Calculated properties

Formula, Symmetry, System, Method, Result, experiment
C7H9NO2S, #1, (100) plane strained biaxially by +1.5%, r²SCAN+D3(BJ), unit cell dimension a 4.960 angstrom; length of lattice vector b 8.292 angstrom; lattice parameter c 9.827 angstrom; D_calc 1.484 g/cm³; average nearest-neighbour interatomic distance 1.160 angstrom; d_min(C–first shell) 1.081 angstrom, "C7H9NO2S (P1): a = 5.156, b = 8.325, c = 9.858 Å (single crystal, 295 K, single-crystal X-ray diffraction, on the paper's own axes)"
Hf3Zr3PtSb2, P-62m, -0.5% biaxial strain in the (11-20) plane, DFT (r2SCAN), unit cell dimension a 7.765 angstrom; lattice parameter c 3.675 angstrom; D_calc 10.75 g/cm³; average nearest-neighbour interatomic distance 2.844 angstrom; d_min(Hf–first shell) 2.668 angstrom; longest Hf–X distance (X = first-shell neighbor) 2.672 angstrom, -
wolframite-type scandium orthotantalate, #13, -2.4% strain applied along the [010] axis, hybrid DFT (HSE06), unit cell dimension a 4.861 angstrom; length of lattice vector b 5.562 angstrom; lattice parameter c 5.129 angstrom; D_calc 6.946 g/cm³; average nearest-neighbour interatomic distance 1.952 angstrom; d_min(Ta–first shell) 1.889 angstrom, -
Hf4ZrSnN8, #38, -2.4% strain applied along the [010] axis, DFT (r2SCAN), unit cell dimension a 10.57 angstrom; length of lattice vector b 3.026 angstrom; lattice parameter c 10.35 angstrom; D_calc 10.40 g/cm³; average nearest-neighbour interatomic distance 2.139 angstrom; d_min(Sn–first shell) 2.138 angstrom, -